* InAuAl2P4 [Pmm2], neutral P-on-Au antisite, 32-atom cell, from the pure elements: PBEsol E$_{f}$ -0.74 eV
* PbZrS$_{2}$F$_{2}$ [P4mm], atomically thin sheet, number of layers: 1: PBE+D3(BJ) (remark: doubtful) electron affinity (EA) 4.77 eV
* HgZnSeTe [R3m], indium on the zinc site (InZn), 1-in-7 replacement: PBE lattice constant a 4.433 Å, lattice parameter c 21.74 Å, average distance from the impurity site to the 4 nearest atoms 2.877 Å, ΔV$_{atom}$/V$_{atom}$ 2.604 %
* Ni2CuAl3 [P4mm], neutral Ni-on-Cu antisite, 24-atom cell: PBEsol avg. 1NN radial relaxation around the defect (+ outward, − inward) -0.010 Å, greatest distance moved by any host atom 0.089 Å
* wurtzite CdSe [P63mc]: PBE formation energy per atom -0.62 eV per atom [experiment: formation enthalpy = -34.6 kcal/mol, or -0.75 eV/atom (wurtzite, 298 K)]
* Ta$_{2}$C, (10-10)-oriented film, about 11 Å thick, with niobium in place of the outermost tantalum: PBEsol DOS within ~0.2 eV of E$_{F}$ 0.591 states/eV per atom
* ordered CdSe$_{0.5}$S$_{0.5}$ [P-4m2], neutral cadmium vacancy (VCd) (next to 4 Se), 24-atom supercell: PBEsol (remark: doubtful) total spin moment per cell 0.290 μ_B, largest local spin magnetic moment μ$_{spin}$ 0.034 μ_B
* SrAgSeF [P4/nmm]: PBEsol calculated band gap 0.91 eV
* B1 ScN: PBE ν (Hill average) 0.192, isotropic aggregate V$_{P}$ 9.763 km s⁻¹, polycrystalline shear wave velocity 6.031 km s⁻¹, Debye temperature from elastic constants 877.4 K [experiment: Debye temperature = 721 K]
* defect chalcopyrite ZnGa$_{2}$Te$_{4}$ [I-4]: vdW-DF-cx calculated largest gap near E$_{F}$ 1.061 eV, calculated ε(lowest unoccupied) − ε(highest occupied) 1.061 eV [experiment: band gap = 1.35 eV (defect chalcopyrite, 298 K)]
* ZrCl3 [P63/mcm]: LDA (remark: doubtful) DOS within ~0.4 eV of E$_{F}$ 0.293 states/eV per atom
* ordered Hg$_{0.25}$Zn$_{0.75}$Se [Cm]: Stillinger-Weber (force field) volume 24.0 Å³/atom
* Pb2TiTaO6 [P4/mmm], neutral Ti interstitial, 30-atom cell: r²SCAN DOS within ~0.4 eV of E$_{F}$ 0.327 states/eV per atom
* Ag$_{3}$Sn [P-6m2]: LDA lattice constant a 3.005 Å, lattice parameter c 9.237 Å
* beta-cristobalite SiO2 [I-42d], (110) surface, 8.8 Å film: PBEsol calculated band gap 3.71 eV [experiment: bulk SiO2 (amorphous): band gap = 8.9 eV (approximate)]
* Hf2GeSiO8 [I-4]: PBEsol effective mass of electrons 1.21 m_0
* Ga$_{4}$AlN$_{3}$P$_{2}$ [R3m]: LDA DOS within ~0.2 eV of E$_{F}$ 0.046 states/eV per atom
* delafossite CuGaO$_{2}$(11-20) [R-3m], thickness t = 8.9 Å: optB88-vdW electron affinity (EA) 4.35 eV
* ordered InSe$_{0.5}$S$_{0.5}$ [P3m1]: PET-OMAD-S+D3(BJ) (machine-learned potential) formation energy per atom -0.50 eV per atom
* B20 MnSi [P213]: SevenNet-0 (machine-learned potential) volume 11.6 Å³/atom [experiment: volume = 11.82 Å³/atom (diffraction)]
* GaSb [I-4m2], (100) surface, 10.9 Å film: PET-OMAD-S (machine-learned potential) surface energy per unit area 0.36 J m⁻²
* ferroelectric orthorhombic HfO$_{2}$(100), thickness t = 7.8 Å: AM05 electron affinity (EA) 2.94 eV [experiment: HfO2 (phase not stated): electron affinity = 2.7 eV]
* WC-type NbN, oxygen on the nitrogen site (ON), 1-in-18 replacement: SevenNet-0 (machine-learned potential) substitutional energy -0.79 eV
* Cd2SnO4, (010) film, about 10 Å thick, with Ge for the outermost Cd: AM05 ionisation energy 5.94 eV
* Ga$_{7}$As$_{3}$PSb$_{3}$ [P1], silicon on the gallium site (SiGa) (site 4 of 7), 1-in-14 replacement: PBE (remark: doubtful) substitutional energy 0.86 eV
* Au$_{3}$Ag [R-3m], neutral silver vacancy (VAg), in the gold-rich limit, using a cell of 32 atoms: MACE-MPA-0 (machine-learned potential) E$_{f}$ 0.51 eV
* NaLiCO$_{3}$ [C2/m]: r²SCAN (remark: doubtful: the cell and its end members may not have kept one structure) mixing energy relative to Na$_{2}$CO$_{3}$ and Li$_{2}$CO$_{3}$ in the C2/m structure 56.29 meV/atom
* PbSi$_{4}$C$_{5}$ [I-4], neutral carbon vacancy (VC) (4-fold site), 30-atom supercell: PBEsol (remark: doubtful: the moment doesn't fit the electron count, so bands are partly filled on this k-mesh) total spin moment per cell 1.25 μ_B, largest local spin magnetic moment μ$_{spin}$ 0.074 μ_B
* PdAg$_{2}$(100) [C2/m], thickness t = 9.2 Å: PBEsol avg. NN distance r$_{NN}$ 2.769 Å, vertical distance between the film's topmost and bottommost nuclei 7.008 Å, minimum distance between any two atoms 2.744 Å
* YAl$_{3}$N$_{4}$(100) [C2/m], thickness t = 19.8 Å: PBE electron affinity (EA) 2.48 eV
* ordered In$_{0.5}$Ga$_{0.5}$Se [C2/m], atomically thin sheet, 2-layer slab: HSE06@PBE ionisation energy 5.66 eV
* Ca$_{2}$HfGeO$_{6}$ [Fm-3m]: MACE-MPA-0 (machine-learned potential) formation energy per atom -2.91 eV per atom